First-principles data

At the rev-vdW-DF2 level, monoclinic PdGeO3 (#12) shows an orientationally averaged effective hole mass (harmonic average) of 3.217 m_0 and a median optical transition energy E_med of 5.148 eV.

At the HSE06 level, rhombohedral AlIn3NAs3 (#160) shows a theoretical band-gap energy of 0.00 eV.

According to LDA, rhombohedral ordered Cd0.75Zn0.25Se (#160) has a mean atomic volume of 25.5 Å^3/atom.

At the HSE03 level, monoclinic Ti2IrAl5 intermetallic (#12) shows a mean atomic volume of 15.3 Å^3/atom.

According to r2SCAN, rhombohedral Co2Cu3 intermetallic (#166) has a net spin moment of 0.72 μ_B/atom.

At the HSE06 level, Na2PtS2 (Immm) (+0.8% uniaxial strain along [010]) (remark: doubtful) shows a m_e* of 0.41 m_0.

At the HSE06 level, rhombohedral FrCrS2 (francium chromium sulfide) (#166) shows a density of 5.925 g cm⁻³, a mean NN distance of 2.725 Å, a cell parameter a of 3.749 Å, a lattice constant c of 23.43 Å and an average of the 3 shortest interatomic distances from the S site of 2.484 Å.

At the PET-OMat-S (machine-learned potential) level, tetragonal V2NbGa2 intermetallic (#127) shows a mean atomic volume of 15.2 Å^3/atom.

According to TPSS, orthorhombic BaAsF (#63) (remark: doubtful: the k-mesh, or the interpolation on it, may be too coarse) has a density of states within about 0.2 eV of the Fermi energy of 0.173 states/eV per atom.

At the EAM (force field) level, TiCuPt3Al (Amm2) (remark: doubtful: it relaxed to a cell whose proportions differ from the given one's by over 8%) shows a minimum optical phonon frequency ω_min at the Γ point (imaginary modes negative) of -37.21 cm⁻¹.

At the r2SCAN level, Au7Ni2 (P-31m) (remark: doubtful: the average over energy may be far from the value at the Fermi level itself, and can even change the other way) shows a density of states within about 0.2 eV of the Fermi energy of 0.587 states/eV per atom.

According to PET-MAD-S 1.6 (machine-learned potential), triclinic PdGaF6 (palladium gallium fluoride) (#2) has an enthalpy of formation of -2.11 eV/atom.

According to PBEsol, Pb2MgS3 (I4/mmm) (on the lattice of Pb2CdS3) has an orientationally averaged effective hole mass (harmonic average) of 0.231 m_0.

According to PET-OMat-S (machine-learned potential), YRu4Pb6 (I-42m) has a G_VRH of 44.52 GPa, an aggregate Young's modulus Y (VRH) of 116.4 GPa, an elastic stiffness coefficient c11 of 173.4 GPa, an elastic stiffness coefficient c12 of 54.33 GPa, an elastic stiffness coefficient c13 of 74.15 GPa and an elastic stiffness coefficient c33 of 156.1 GPa.

According to PET-OMAD-S (machine-learned potential), tetragonal ordered Sn0.8Ge0.2Te (#139) (+3% [001] uniaxial strain) has a mean atomic volume of 30.8 Å^3/atom.

At the MACE-MPA-0 (machine-learned potential) level, orthorhombic Rb2Pt3S4 (rubidium platinum sulfide) (#69) (remark: doubtful: it relaxed to a cell whose proportions differ from the given one's by over 8%) shows a mean atomic volume of 26.8 Å^3/atom. In the lab, it shows a volume of 25.59 Å³/atom (diffraction).

At the r2SCAN level, monoclinic La4Mg4N4SO3 (#8) (ε_biax = +1.5% in the (001) plane) shows an energy relative to the unstrained structure of 2.196 meV/atom and an average in-plane normal stress (+ tensile, − compressive) of 1.409 GPa.

At the N12 level, NbMn8Ni3 (P3m1) shows a theoretical band-gap energy of 0.00 eV.

According to PET-OMat-S (machine-learned potential), Cu2Sb-type manganese aluminum germanide (#129) has a mean atomic volume of 14.9 Å^3/atom. Measurements on MnAlGe (P4/nmm) find a volume of 15.15 Å³/atom (diffraction).

At the PET-OMat-S (machine-learned potential) level, monoclinic Ti3Co2PdSi3 (titanium cobalt palladium silicide) (#8) (remark: without LO-TO splitting) shows a maximum zone-center phonon frequency (no LO-TO splitting) of 399 cm⁻¹.

At the MS-PBEl level, trigonal ordered Al0.875In0.125P (#164) shows a density of states within about 0.4 eV of the Fermi energy of 0.186 states/eV per atom.

At the optB88-vdW level, trigonal RbGaBiH (rubidium gallium bismuth hydride) (#156) shows an enthalpy of formation of -0.37 eV/atom.

According to LDA, tetragonal Mn2IrNi3Ga2 intermetallic (#115) has a mean atomic volume of 11.7 Å^3/atom.

At the r2SCAN level, MoPt (Pmma) shows a density of states within about 0.2 eV of the Fermi energy of 0.660 states/eV per atom and an average Fermi velocity of 4.002 10⁵ m/s.